Relaxed structures from a DFT study of Mo on Si's site in Si2CN4 (Aea2)

They can include metastable forms and reference structures, such as a clean host or a free molecule. Learned potentials proposed many of the starting structures, and made any amorphous part.

A periodic cell (C12MoN48Si23, charge -4, atomic moments summing to 1.5 μB), relaxed in r2SCAN with forces of up to 0.10 eV/Å left:
84
Lattice="10.9346 0 0 5.4673 -6.963 -7.2743 5.4673 6.963 -7.2743" pbc="T T T"
C 16.45 -0.001 -14.249
N 19.271 -1.186 -11.871
C 13.617 0.021 -11.893
C 19.2 0.019 -11.897
N 13.301 1.188 -11.946
N 13.93 -1.149 -11.788
N 19.113 1.22 -11.833
Si 7.883 -4.24 -9.774
Si 10.488 -2.81 -9.674
Si 16.947 2.657 -9.665
Si 11.464 2.876 -9.678
Si 14.215 4.154 -9.662
Si 13.207 -4.329 -9.636
Si 8.7 4.139 -9.597
Si 15.972 -3.095 -9.486
C 10.964 0.027 -9.491
N 16.742 0.985 -9.454
N 11.021 1.233 -9.495
N 10.9 -1.176 -9.433
C 16.607 -0.227 -9.406
N 16.504 -1.423 -9.319
N 17.268 -4.194 -9.242
N 8.956 -3.132 -8.953
N 14.278 -3.098 -8.993
N 11.642 -3.841 -8.93
N 7.515 3.121 -8.894
N 12.97 3.139 -8.919
N 15.706 3.564 -8.949
N 10.235 3.791 -8.872
N 15.546 -5.713 -7.513
Si 15.838 4.299 -7.375
N 15.931 5.929 -7.381
Mo 5.678 -4.308 -7.296
Si 8.784 -2.769 -7.267
Si 14.153 -2.739 -7.299
Si 11.504 -4.144 -7.25
N 13.411 -1.18 -7.222
Si 13.155 2.83 -7.241
Si 7.652 2.898 -7.194
Si 10.429 4.138 -7.198
N 8.602 -1.062 -7.107
C 13.486 0.014 -7.105
C 8.258 0.089 -7.014
N 10.843 5.764 -6.957
N 11.107 -5.767 -6.908
N 7.93 1.248 -6.875
N 13.542 1.212 -6.941
N 12.999 -3.772 -6.482
N 7.565 -3.604 -6.503
N 10.305 -3.156 -6.502
N 11.636 3.16 -6.465
N 6.173 3.402 -6.5
N 14.383 3.781 -6.533
N 15.568 -2.734 -6.374
N 8.917 3.817 -6.446
Si 7.607 -4.068 -4.896
Si 6.038 2.915 -4.859
Si 14.262 4.165 -4.886
Si 13.18 -4.131 -4.819
Si 10.412 -2.894 -4.796
N 5.566 1.287 -4.762
Si 11.53 2.788 -4.762
Si 4.875 -2.638 -4.736
Si 8.786 4.144 -4.728
C 11.01 -0.075 -4.571
N 11.21 1.113 -4.622
N 10.835 -1.27 -4.491
C 5.388 0.126 -4.491
N 5.165 -1.03 -4.205
N 13.123 3.121 -4.171
N 11.635 -3.899 -4.073
N 6.134 -3.639 -4.052
N 8.907 -3.266 -4.064
N 7.541 3.148 -4.063
N 4.833 3.863 -4.082
N 3.38 -3.129 -3.99
N 10.288 3.714 -4.011
N 3.144 1.164 -2.36
N 8.363 -1.238 -2.173
C 2.986 -0.022 -2.193
N 8.059 1.066 -2.082
N 2.843 -1.207 -1.974
C 8.674 -0.055 -1.667
C 9.759 0.003 -0.606

A periodic cell (C12MoN48Si23, charge -1, atomic moments summing to 2.6 μB), relaxed in r2SCAN with forces of up to 0.23 eV/Å left:
84
Lattice="10.9346 0 0 5.4673 -6.963 -7.2743 5.4673 6.963 -7.2743" pbc="T T T"
C 16.399 0.042 -14.339
C 21.338 -0.239 -14.177
N 19.335 -1.2 -11.923
C 13.664 0.048 -11.857
C 19.116 -0.015 -11.879
N 13.876 -1.141 -11.823
N 13.44 1.231 -11.824
N 18.875 1.161 -11.764
Si 7.737 -4.138 -9.735
Si 13.184 -4.137 -9.711
Si 10.454 -2.795 -9.73
Si 15.924 -2.838 -9.707
Si 16.965 2.793 -9.711
Si 11.485 2.861 -9.729
Si 8.733 4.134 -9.685
Si 14.242 4.144 -9.688
N 10.806 -1.157 -9.509
C 10.953 0.038 -9.52
C 16.419 -0.021 -9.455
N 11.094 1.235 -9.475
N 16.59 1.172 -9.468
N 16.236 -1.207 -9.377
N 17.154 -3.815 -9.097
N 11.676 -3.746 -8.965
N 8.952 -3.167 -8.984
N 12.996 3.191 -8.962
N 15.747 3.739 -8.957
N 10.269 3.817 -8.955
N 14.419 -3.227 -8.943
N 7.539 3.143 -8.942
Si 11.493 -4.105 -7.287
Si 8.774 -2.813 -7.303
Si 14.19 -2.802 -7.28
Si 7.732 2.805 -7.267
Si 13.152 2.82 -7.289
Si 15.926 4.049 -7.278
Si 10.426 4.182 -7.283
Mo 5.833 -4.559 -7.237
N 13.594 -1.21 -7.189
N 11.038 -5.721 -7.055
N 8.382 -1.173 -7.107
C 8.307 0.024 -7.072
C 13.561 -0.008 -7.123
N 8.25 1.229 -6.976
N 13.505 1.193 -7.008
N 10.817 5.804 -7.017
N 5.477 5.622 -6.935
N 15.419 -6.081 -6.843
N 7.64 -3.776 -6.525
N 13.007 -3.822 -6.522
N 10.315 -3.096 -6.542
N 15.668 -2.997 -6.484
N 6.192 3.05 -6.539
N 11.642 3.204 -6.541
N 14.394 3.752 -6.546
N 8.9 3.859 -6.535
Si 7.694 -4.078 -4.872
Si 10.44 -2.783 -4.855
Si 11.503 2.852 -4.858
Si 14.254 4.135 -4.882
Si 8.772 4.203 -4.852
Si 13.15 -4.166 -4.846
Si 4.91 -2.755 -4.832
Si 6.063 2.81 -4.847
N 10.81 -1.159 -4.56
C 10.953 0.038 -4.603
N 11.089 1.235 -4.581
C 5.457 0.028 -4.477
N 5.723 1.202 -4.491
N 5.182 -1.14 -4.379
N 13.054 3.147 -4.152
N 11.639 -3.77 -4.103
N 6.17 -3.707 -4.121
N 3.421 -3.209 -4.071
N 8.928 -3.141 -4.093
N 7.569 3.21 -4.109
N 4.84 3.798 -4.133
N 10.298 3.851 -4.135
C 2.746 -0.014 -2.177
C 8.236 -0.005 -2.193
N 8.001 1.173 -2.243
N 2.828 -1.217 -2.139
N 8.461 -1.188 -2.094
N 2.649 1.189 -2.144

A periodic cell (C24MoN96Si47, charge +2), relaxed in r2SCAN:
168
Lattice="0 -13.9259 0 0 0 -14.5487 10.9346 -6.963 -7.2743" pbc="T T T"
N 10.792 -8.309 -21.533
C 10.889 -7.134 -21.529
N 10.177 -17.01 -21.004
Si 7.661 -18.085 -19.379
Si 8.737 -9.799 -19.393
Si 10.381 -16.701 -19.283
N 8.37 -8.166 -19.178
C 8.213 -6.972 -19.179
N 10.796 -15.109 -19.065
N 8.073 -5.775 -19.137
N 7.519 -10.761 -18.651
N 10.262 -10.132 -18.656
N 8.867 -17.105 -18.619
Si 7.685 -11.119 -16.976
Si 4.974 -9.778 -16.996
Si 10.415 -9.783 -16.971
Si 5.993 -4.155 -16.967
Si 8.709 -16.751 -16.938
N 8.334 -15.133 -16.674
C 8.192 -13.936 -16.714
N 8.05 -12.74 -16.697
N 5.298 -8.162 -16.675
N 10.783 -8.159 -16.712
C 5.455 -6.966 -16.719
N 5.601 -5.773 -16.694
N 7.507 -17.741 -16.217
N 10.246 -17.097 -16.23
N 6.168 -10.757 -16.232
N 3.447 -10.164 -16.244
N 8.899 -10.146 -16.232
N 4.787 -3.173 -16.218
Si 10.406 -16.736 -14.553
Mo 0.485 -11.127 -14.579
Si 6.03 -11.125 -14.558
Si 8.747 -9.789 -14.554
Si 3.356 -9.747 -14.587
Si 7.669 -18.094 -14.544
Si 4.948 -16.748 -14.541
Si 2.232 -4.163 -14.548
N 5.301 -15.122 -14.268
N 10.783 -15.12 -14.274
C 5.465 -13.93 -14.305
N 5.612 -12.733 -14.28
N 2.847 -8.189 -14.288
N 8.354 -8.173 -14.274
C 2.748 -6.982 -14.324
C 8.201 -6.978 -14.298
N 2.631 -5.79 -14.305
N 8.047 -5.783 -14.258
N 0.076 -12.875 -14.195
N 6.159 -17.72 -13.793
N 8.884 -17.103 -13.818
N 7.537 -10.771 -13.806
N 2.097 -10.731 -13.773
N 4.813 -10.14 -13.805
N 10.264 -10.135 -13.806
N 0.703 -3.875 -13.79
N 3.427 -3.184 -13.794
Si 8.721 -16.743 -12.152
Si 7.682 -11.118 -12.129
Si 4.961 -9.773 -12.122
Si 10.411 -9.777 -12.134
Si 0.554 -4.145 -12.092
Si 6.009 -4.146 -12.118
Si 3.289 -2.827 -12.117
Si 2.231 -11.107 -12.044
N 2.903 -15.117 -11.882
C 2.751 -13.928 -11.914
C 8.203 -13.934 -11.869
N 2.588 -12.729 -11.914
N 5.317 -8.152 -11.867
C 5.475 -6.957 -11.879
N 8.36 -15.13 -11.822
N 8.05 -12.74 -11.842
N 10.78 -8.153 -11.843
C 0.015 -6.948 -11.814
N 0.175 -5.761 -11.785
N 5.629 -5.764 -11.831
N 7.533 -17.725 -11.374
N 10.255 -17.088 -11.415
N 0.682 -10.759 -11.379
N 6.162 -10.756 -11.385
N 3.435 -10.117 -11.369
N 8.897 -10.143 -11.381
N 2.066 -3.776 -11.365
N 4.801 -3.168 -11.369
Si 10.359 -16.677 -9.777
Si 7.676 -18.104 -9.707
Si 4.957 -16.737 -9.692
Si 0.527 -11.116 -9.678
Si 5.997 -11.108 -9.709
Si 3.274 -9.757 -9.685
Si 8.738 -9.799 -9.708
Si 2.223 -4.133 -9.685
C 5.483 -13.923 -9.456
C 0.004 -0.003 -9.46
N 5.344 -15.119 -9.422
N 10.804 -15.125 -9.381
N 0.161 -12.734 -9.432
N 5.625 -12.727 -9.428
N 8.421 -8.169 -9.401
N 2.891 -8.145 -9.417
C 8.24 -6.98 -9.446
C 2.747 -6.948 -9.449
N 2.601 -5.754 -9.424
N 8.082 -5.784 -9.413
N 2.053 -10.747 -8.965
N 7.51 -10.744 -8.957
N 10.247 -10.202 -8.951
N 4.789 -10.13 -8.96
N 0.701 -3.784 -8.953
N 6.181 -17.711 -8.943
N 8.93 -17.149 -8.933
N 3.442 -3.163 -8.947
Si 8.637 -16.712 -7.291
Si 2.211 -11.107 -7.285
Si 7.638 -11.101 -7.286
Si 10.39 -9.958 -7.275
Si 4.939 -9.775 -7.285
Si 5.989 -4.158 -7.271
Si 0.545 -4.146 -7.277
Si 3.278 -2.805 -7.271
N 8.29 -15.111 -7.057
C 8.153 -13.912 -7.071
N 2.906 -15.111 -6.994
C 2.751 -13.917 -7.032
N 2.596 -12.722 -7.005
N 8.02 -12.724 -7.028
N 5.331 -8.162 -7.001
C 0.009 -6.962 -7.033
C 5.475 -6.968 -7.033
N 0.17 -5.768 -7.003
N 5.625 -5.773 -7.001
N 7.514 -17.731 -6.515
N 0.688 -10.757 -6.544
N 6.144 -10.752 -6.528
N 8.885 -10.191 -6.519
N 3.42 -10.118 -6.549
N 2.062 -3.784 -6.532
N 4.793 -3.171 -6.522
Si 0.54 -11.121 -4.877
Si 6.003 -11.117 -4.854
Si 3.283 -9.758 -4.881
Si 2.215 -4.143 -4.861
Si 4.944 -16.744 -4.846
N 5.328 -15.126 -4.565
C 0 -13.923 -4.593
C 5.473 -13.93 -4.602
N 5.616 -12.733 -4.573
N 2.874 -8.158 -4.563
C 2.732 -6.959 -4.605
N 2.581 -5.765 -4.573
N 0.155 -12.725 -4.54
N 6.149 -17.728 -4.095
N 2.081 -10.775 -4.148
N 4.79 -10.132 -4.116
N 0.699 -3.78 -4.109
N 3.427 -3.174 -4.1
Si 2.3 -11.146 -2.507
Si 0.559 -4.148 -2.447
Si 3.28 -2.833 -2.428
N 2.889 -15.122 -2.165
C 2.708 -13.94 -2.156
C 0.037 -6.965 -2.181
N 0.211 -5.782 -2.171
N 2.497 -12.746 -2.059
N 0.716 -10.717 -1.797
N 2.056 -3.785 -1.669

A periodic cell (C24MoN96Si47, atomic moments summing to 1.8 μB), relaxed in r2SCAN with forces of up to 0.12 eV/Å left:
168
Lattice="0 -13.9259 0 0 0 -14.5487 10.9346 -6.963 -7.2743" pbc="T T T"
C 10.724 -7.212 -21.469
N 10.477 -19.953 -21.386
N 10.134 -16.807 -21
Si 7.651 -18.074 -19.373
Si 8.76 -9.782 -19.414
Si 10.341 -16.644 -19.313
N 8.399 -8.149 -19.196
C 8.203 -6.96 -19.172
N 8.007 -5.774 -19.092
C 10.915 -13.892 -18.944
N 10.654 -15.064 -18.835
N 7.536 -10.741 -18.662
N 10.274 -10.133 -18.662
N 8.841 -17.099 -18.602
Si 7.703 -11.115 -16.989
Si 4.966 -9.806 -16.991
Si 10.421 -9.766 -16.983
Si 5.983 -4.171 -16.959
Si 8.69 -16.749 -16.93
C 10.93 -20.866 -16.765
N 8.111 -12.737 -16.752
C 8.189 -13.94 -16.713
N 5.342 -8.187 -16.702
N 10.783 -8.136 -16.731
C 5.466 -6.989 -16.733
N 5.588 -5.79 -16.7
N 8.265 -15.141 -16.615
N 3.456 -10.188 -16.254
N 7.497 -17.755 -16.204
N 10.229 -17.091 -16.222
N 6.183 -10.778 -16.242
N 8.91 -10.138 -16.231
N 4.777 -3.193 -16.211
Si 6.026 -11.125 -14.562
Si 3.281 -9.846 -14.576
Si 8.751 -9.789 -14.553
Si 7.658 -18.093 -14.531
Si 4.933 -16.757 -14.538
Si 10.393 -16.742 -14.548
Mo 0.297 -11.264 -14.515
Si 2.246 -4.228 -14.533
N 5.308 -15.133 -14.272
N 10.762 -15.117 -14.267
C 5.479 -13.941 -14.309
N 5.651 -12.748 -14.284
N 2.853 -8.227 -14.33
N 8.369 -8.169 -14.275
C 2.792 -7.025 -14.328
C 8.202 -6.976 -14.287
N 2.74 -5.82 -14.266
N 8.036 -5.784 -14.232
N 0.056 -1.423 -14.222
N 6.147 -17.726 -13.783
N 8.875 -17.106 -13.806
N 2.113 -10.831 -13.803
N 7.539 -10.768 -13.809
N 4.811 -10.147 -13.823
N 10.263 -10.145 -13.799
N 0.703 -3.98 -13.795
N 3.413 -3.184 -13.793
Si 8.728 -16.753 -12.13
Si 2.191 -11.097 -12.12
Si 7.687 -11.114 -12.129
Si 4.943 -9.792 -12.144
Si 10.424 -9.794 -12.123
Si 0.567 -4.161 -12.093
Si 6.001 -4.155 -12.108
Si 3.287 -2.797 -12.121
N 2.969 -15.088 -11.861
C 8.206 -13.934 -11.879
N 8.059 -12.738 -11.851
N 5.311 -8.165 -11.876
C 5.469 -6.97 -11.883
N 8.354 -15.13 -11.843
C 2.722 -13.909 -11.849
N 2.47 -12.731 -11.773
N 10.815 -8.175 -11.848
N 5.627 -5.777 -11.827
N 0.24 -5.758 -11.692
N 7.522 -17.724 -11.363
N 10.25 -17.111 -11.409
N 6.165 -10.755 -11.39
N 0.66 -10.694 -11.399
N 3.431 -10.145 -11.383
N 8.904 -10.142 -11.376
N 2.067 -3.743 -11.363
N 4.795 -3.178 -11.365
Si 7.669 -18.116 -9.693
Si 10.411 -16.793 -9.731
Si 4.952 -16.739 -9.692
Si 0.516 -11.08 -9.716
Si 6.008 -11.106 -9.714
Si 3.274 -9.768 -9.714
Si 8.772 -9.814 -9.692
Si 2.223 -4.124 -9.694
C 5.479 -13.922 -9.464
N 0.14 -12.707 -9.467
C 2.764 -6.942 -9.471
N 7.96 -5.834 -9.464
N 10.731 -15.176 -9.397
N 5.305 -15.112 -9.437
N 5.655 -12.73 -9.429
N 8.502 -8.179 -9.366
N 2.93 -8.137 -9.45
C 8.229 -7.007 -9.445
N 2.589 -5.751 -9.441
N 2.035 -10.718 -8.972
N 7.518 -10.74 -8.96
N 4.788 -10.142 -8.97
N 0.707 -3.762 -8.951
N 6.173 -17.699 -8.933
N 8.935 -17.219 -8.913
N 10.266 -10.254 -8.947
N 3.441 -3.17 -8.937
Si 8.635 -16.68 -7.289
N 8.021 -15.113 -7.286
Si 2.203 -11.092 -7.3
Si 7.672 -11.103 -7.287
Si 10.448 -9.953 -7.272
Si 4.947 -9.778 -7.297
Si 0.545 -4.141 -7.281
Si 5.987 -4.139 -7.257
Si 3.271 -2.804 -7.266
C 8.05 -13.914 -7.161
C 2.738 -13.913 -7.058
N 2.587 -12.718 -7.057
N 2.889 -15.108 -7.002
N 8.062 -12.72 -6.997
N 5.334 -8.156 -7.03
C 0.002 -6.962 -7.043
C 5.467 -6.959 -7.048
N 0.178 -5.77 -7.033
N 5.601 -5.762 -7.006
N 3.431 -10.126 -6.557
N 7.499 -17.714 -6.501
N 0.687 -10.75 -6.545
N 6.164 -10.743 -6.541
N 8.912 -10.174 -6.534
N 2.056 -3.781 -6.526
N 4.78 -3.161 -6.508
Si 0.546 -11.118 -4.87
Si 6.024 -11.108 -4.866
Si 3.289 -9.788 -4.879
Si 2.217 -4.156 -4.856
Si 4.93 -16.741 -4.827
C 5.481 -13.926 -4.604
N 0.173 -12.745 -4.601
N 5.667 -12.736 -4.601
N 2.907 -8.17 -4.586
C 2.756 -6.974 -4.626
N 2.606 -5.779 -4.605
C 0.026 -0.015 -4.619
N 5.298 -15.117 -4.547
N 2.087 -10.784 -4.159
N 6.134 -17.723 -4.082
N 4.803 -10.146 -4.123
N 0.699 -3.818 -4.106
N 3.414 -3.182 -4.088
Si 2.258 -11.149 -2.486
Si 0.562 -4.216 -2.439
Si 3.257 -2.857 -2.405
C 2.736 -13.975 -2.194
N 2.628 -12.774 -2.206
C 0.004 -7.029 -2.194
N 0.204 -5.843 -2.208
N 2.836 -15.174 -2.114
N 0.732 -10.793 -1.817
N 2.064 -3.861 -1.663

A periodic cell (C24MoN96Si47, charge -2, atomic moments summing to 1.7 μB), relaxed in r2SCAN:
168
Lattice="0 -13.9259 0 0 0 -14.5487 10.9346 -6.963 -7.2743" pbc="T T T"
C 10.693 -6.853 -21.552
N 10.193 -17.156 -21.048
Si 7.642 -18.101 -19.387
Si 10.378 -16.788 -19.433
Si 8.761 -9.75 -19.43
C 10.891 -13.947 -19.157
N 10.681 -15.132 -19.118
N 8.414 -8.133 -19.113
C 8.139 -6.958 -19.115
N 7.798 -5.808 -18.978
N 7.539 -10.728 -18.667
N 10.257 -10.148 -18.655
N 8.879 -17.168 -18.622
Si 8.727 -16.762 -16.974
Si 7.689 -11.099 -16.996
Si 4.946 -9.773 -16.982
Si 10.414 -9.776 -16.99
Si 5.982 -4.129 -16.971
C 8.209 -13.929 -16.76
N 8.354 -15.126 -16.719
N 8.061 -12.731 -16.739
N 10.796 -8.154 -16.708
N 5.33 -8.145 -16.723
C 5.458 -6.946 -16.735
N 5.582 -5.747 -16.682
N 3.44 -10.146 -16.25
N 7.495 -17.702 -16.209
N 10.243 -17.107 -16.215
N 6.175 -10.744 -16.242
N 8.902 -10.135 -16.23
N 4.766 -3.163 -16.221
Si 6.01 -11.095 -14.563
Si 3.243 -9.85 -14.554
Si 8.741 -9.779 -14.556
Si 7.655 -18.063 -14.542
Si 10.401 -16.754 -14.543
Si 4.913 -16.743 -14.546
Mo 0.366 -11.859 -14.539
Si 2.183 -4.183 -14.545
N 0.084 -1.152 -14.358
N 5.289 -15.114 -14.28
N 10.763 -15.121 -14.28
C 5.458 -13.919 -14.318
C 10.923 -13.927 -14.314
N 5.636 -12.727 -14.296
N 2.859 -8.206 -14.291
N 8.361 -8.153 -14.289
C 2.713 -7.01 -14.308
C 8.195 -6.959 -14.313
N 2.576 -5.808 -14.263
N 8.029 -5.766 -14.277
N 6.142 -17.702 -13.797
N 8.883 -17.105 -13.797
N 2.155 -10.896 -13.816
N 7.532 -10.756 -13.811
N 4.821 -10.1 -13.828
N 10.252 -10.134 -13.8
N 0.674 -3.812 -13.814
N 3.409 -3.204 -13.801
Si 2.192 -11.134 -12.157
Si 8.736 -16.747 -12.116
Si 7.681 -11.099 -12.13
Si 4.934 -9.79 -12.143
Si 10.414 -9.788 -12.116
Si 0.519 -4.168 -12.148
Si 5.987 -4.142 -12.123
Si 3.245 -2.825 -12.131
N 2.919 -15.128 -11.85
N 8.357 -15.116 -11.87
C 8.207 -13.921 -11.895
N 8.054 -12.725 -11.865
N 10.807 -8.167 -11.864
C 5.459 -6.966 -11.89
N 5.618 -5.771 -11.873
C 2.703 -13.94 -11.824
N 5.298 -8.16 -11.846
N 0.159 -5.791 -11.847
N 2.501 -12.757 -11.71
N 7.499 -17.7 -11.378
N 10.249 -17.099 -11.388
N 0.701 -10.713 -11.366
N 6.165 -10.746 -11.388
N 3.435 -10.172 -11.382
N 8.894 -10.132 -11.379
N 2.037 -3.803 -11.381
N 4.764 -3.187 -11.375
Si 7.656 -18.078 -9.7
Si 10.427 -16.82 -9.674
Si 4.923 -16.747 -9.703
Si 0.537 -11.094 -9.712
Si 6.019 -11.106 -9.711
Si 3.276 -9.799 -9.72
Si 8.758 -9.786 -9.689
Si 2.195 -4.156 -9.709
C 10.927 -13.976 -9.46
C 0.006 -13.918 -9.471
C 5.456 -13.924 -9.48
N 5.627 -12.731 -9.456
N 2.905 -8.167 -9.454
C 2.738 -6.974 -9.475
C 8.17 -6.981 -9.478
N 7.946 -5.8 -9.517
N 10.781 -15.17 -9.421
N 5.281 -15.116 -9.445
N 0.151 -12.722 -9.432
N 8.364 -8.17 -9.419
N 2.573 -5.779 -9.43
N 8.881 -17.145 -8.955
N 7.532 -10.764 -8.962
N 10.261 -10.152 -8.953
N 4.796 -10.142 -8.965
N 0.687 -3.788 -8.951
N 3.408 -3.183 -8.952
N 6.14 -17.702 -8.948
N 2.051 -10.743 -8.949
Si 8.744 -16.799 -7.259
Si 2.209 -11.097 -7.278
Si 7.719 -11.112 -7.279
Si 4.963 -9.782 -7.293
Si 10.468 -9.647 -7.278
Si 0.526 -4.145 -7.278
Si 5.977 -4.134 -7.269
Si 3.248 -2.819 -7.277
N 8.309 -15.147 -7.083
C 2.717 -13.924 -7.051
C 8.194 -13.949 -7.072
C 5.444 -6.954 -7.059
N 2.856 -15.122 -7.024
N 2.577 -12.728 -7.021
N 8.065 -12.745 -7.009
N 5.317 -8.153 -7.026
N 0.147 -5.769 -7.015
N 5.548 -5.755 -7.035
N 9.734 -19.982 -6.688
N 7.468 -17.717 -6.507
N 0.696 -10.741 -6.523
N 6.182 -10.745 -6.545
N 3.446 -10.141 -6.547
N 8.913 -10.115 -6.547
N 2.037 -3.791 -6.524
N 4.757 -3.159 -6.522
Si 6.029 -11.084 -4.867
Si 3.292 -9.79 -4.87
Si 4.915 -16.722 -4.845
Si 0.548 -11.101 -4.838
Si 2.197 -4.151 -4.846
N 5.25 -15.084 -4.596
C 0.022 -13.932 -4.625
C 5.449 -13.896 -4.623
N 0.175 -12.738 -4.615
N 5.641 -12.706 -4.591
N 2.897 -8.165 -4.611
C 2.744 -6.971 -4.634
N 2.592 -5.775 -4.602
N 6.132 -17.665 -4.086
N 2.098 -10.783 -4.147
N 4.811 -10.115 -4.119
N 0.68 -3.817 -4.1
N 3.401 -3.171 -4.098
Si 2.216 -11.119 -2.448
Si 0.516 -4.181 -2.412
Si 3.238 -2.836 -2.413
C 2.74 -13.949 -2.18
N 2.653 -12.746 -2.165
N 0.135 -5.811 -2.179
N 2.842 -15.15 -2.137
N 0.698 -10.86 -1.802
N 2.05 -3.846 -1.684

A periodic cell (C24MoN96Si47, charge -3, atomic moments summing to 0.8 μB), relaxed in r2SCAN with forces of up to 0.13 eV/Å left:
168
Lattice="0 -13.9259 0 0 0 -14.5487 10.9346 -6.963 -7.2743" pbc="T T T"
N 10.087 -16.725 -20.981
Si 8.727 -9.735 -19.45
Si 7.678 -18.033 -19.369
Si 10.313 -16.533 -19.334
N 8.288 -8.118 -19.203
C 8.195 -6.917 -19.168
C 10.844 -13.756 -19.065
N 8.076 -5.722 -19.039
N 10.616 -14.926 -18.845
N 7.536 -10.724 -18.662
N 6.14 -17.719 -18.624
N 8.828 -17.021 -18.569
N 10.237 -10.021 -18.647
Si 7.702 -11.09 -16.995
Si 4.981 -9.792 -17.013
Si 10.405 -9.708 -16.971
Si 5.986 -4.155 -16.953
Si 8.687 -16.721 -16.898
C 10.911 -20.812 -16.763
N 8.122 -12.713 -16.75
N 5.467 -8.18 -16.805
C 5.522 -6.978 -16.768
C 8.196 -13.915 -16.681
N 10.769 -8.083 -16.66
N 5.588 -5.775 -16.674
N 8.267 -15.113 -16.545
N 3.47 -10.082 -16.273
N 7.493 -17.736 -16.18
N 10.219 -17.064 -16.181
N 6.182 -10.776 -16.248
N 8.898 -10.11 -16.225
N 4.778 -3.184 -16.209
Si 6.016 -11.108 -14.565
Si 3.321 -9.703 -14.59
Si 7.655 -18.096 -14.506
Si 4.947 -16.751 -14.532
Si 10.384 -16.753 -14.497
Si 8.741 -9.808 -14.534
Si 2.168 -4.062 -14.533
Mo 0.243 -11.365 -14.378
N 3.101 -8.016 -14.414
N 5.365 -15.129 -14.29
C 5.485 -13.93 -14.322
C 10.927 -13.928 -14.308
N 5.612 -12.731 -14.299
C 8.181 -6.998 -14.28
C 2.773 -6.859 -14.329
N 8.02 -5.804 -14.266
N 10.735 -15.115 -14.211
N 8.339 -8.192 -14.244
N 2.46 -5.697 -14.191
N 6.147 -17.73 -13.765
N 8.876 -17.142 -13.757
N 7.548 -10.819 -13.82
N 2.159 -10.618 -13.83
N 10.26 -10.156 -13.8
N 4.856 -10.081 -13.838
N 0.683 -3.578 -13.817
N 3.43 -3.132 -13.789
Si 2.128 -11.043 -12.221
Si 0.518 -3.987 -12.168
Si 8.713 -16.84 -12.051
Si 7.675 -11.167 -12.13
Si 4.937 -9.816 -12.137
Si 10.403 -9.832 -12.104
Si 6.002 -4.202 -12.084
Si 3.301 -2.747 -12.112
C 8.164 -14.01 -11.869
C 2.718 -13.858 -11.876
N 8.017 -12.81 -11.884
C 5.434 -7.005 -11.869
N 5.504 -5.801 -11.898
N 0.13 -5.619 -11.938
N 8.301 -15.207 -11.806
N 3.013 -15.036 -11.849
N 2.429 -12.69 -11.839
N 5.321 -8.203 -11.806
N 10.818 -8.213 -11.843
N 10.253 -17.159 -11.368
N 6.147 -10.814 -11.403
N 0.647 -10.569 -11.387
N 3.421 -10.168 -11.387
N 8.887 -10.205 -11.395
N 2.036 -3.68 -11.384
N 4.8 -3.19 -11.359
N 7.526 -17.86 -11.332
Si 4.984 -16.801 -9.677
Si 5.994 -11.148 -9.717
Si 0.505 -11.012 -9.733
Si 3.273 -9.783 -9.734
Si 8.728 -9.781 -9.695
Si 2.196 -4.11 -9.73
Si 7.724 -18.311 -9.614
Si 10.424 -16.885 -9.647
C 5.456 -13.971 -9.461
N 5.565 -12.769 -9.456
N 0.119 -12.654 -9.523
N 2.931 -8.136 -9.471
C 2.724 -6.949 -9.524
N 2.507 -5.761 -9.521
N 5.323 -15.167 -9.405
N 10.818 -15.241 -9.377
N 8.356 -8.217 -9.436
N 8.024 -5.937 -9.263
N 8.859 -17.122 -8.97
N 7.503 -10.824 -8.98
N 2.02 -10.698 -8.963
N 10.218 -10.357 -8.985
N 4.775 -10.166 -8.973
N 0.689 -3.735 -8.963
N 6.162 -17.795 -8.927
C 8.643 -7.051 -8.907
N 3.438 -3.202 -8.948
C 9.766 -7 -7.826
N 10.074 -19.704 -7.412
Si 10.335 -9.668 -7.393
N 10.453 -8.038 -7.371
Si 8.644 -16.685 -7.315
N 7.925 -15.133 -7.265
Si 2.191 -11.092 -7.298
Si 7.68 -11.132 -7.301
Si 4.951 -9.801 -7.306
Si 6.007 -4.183 -7.251
Si 0.542 -4.133 -7.294
Si 3.28 -2.826 -7.281
C 2.736 -13.925 -7.085
C 7.998 -13.938 -7.142
N 2.567 -12.732 -7.09
N 0.186 -5.774 -7.077
N 2.906 -15.118 -7.028
N 8.046 -12.742 -6.962
N 5.322 -8.179 -7.037
C 5.469 -6.983 -7.013
N 5.585 -5.788 -6.901
N 3.429 -10.145 -6.558
N 7.492 -17.703 -6.486
N 0.691 -10.752 -6.514
N 6.153 -10.776 -6.55
N 8.88 -10.181 -6.535
N 2.051 -3.781 -6.537
N 4.779 -3.189 -6.515
Si 6.036 -11.117 -4.876
Si 3.292 -9.809 -4.877
Si 2.214 -4.161 -4.864
Si 4.93 -16.758 -4.841
Si 0.558 -11.139 -4.827
C 2.789 -6.979 -4.653
N 2.655 -5.781 -4.66
N 5.296 -15.128 -4.569
C 5.497 -13.94 -4.611
N 0.227 -12.79 -4.644
N 5.702 -12.752 -4.592
N 2.937 -8.175 -4.596
C 0.039 -0.054 -4.617
N 2.101 -10.784 -4.137
N 4.811 -10.163 -4.136
N 0.696 -3.861 -4.119
N 3.412 -3.183 -4.096
Si 2.256 -11.114 -2.429
Si 0.545 -4.256 -2.436
Si 3.257 -2.823 -2.415
N 0.361 -5.919 -2.257
C 2.85 -13.918 -2.2
N 2.818 -12.714 -2.214
C 0.108 -7.101 -2.2
N 2.92 -15.124 -2.141
N 0.734 -10.897 -1.793
N 2.049 -3.797 -1.682
